[r2SCAN] CrFeRhGe [F-43m, #216]: volume = 12.6 Å³/atom
[PBEsol] Zr5TaSi4 [P4/m, #83], (001) in-plane biaxial strain of +1.2%: volume = 17.9 Å³/atom
[PET-OMAD-S (machine-learned potential)] Zr6FeGaSn [P-6, #174]: volume = 19.9 Å³/atom
[rVV10] C16H11BrO [P2_1/c, #14], 2 GPa (remark: doubtful: the cell isn't fully relaxed): volume = 9.2 Å³/atom; vs measured: C16H11BrO (P21/c) at ambient pressure: volume 10.64 Å³/atom (153 K, diffraction)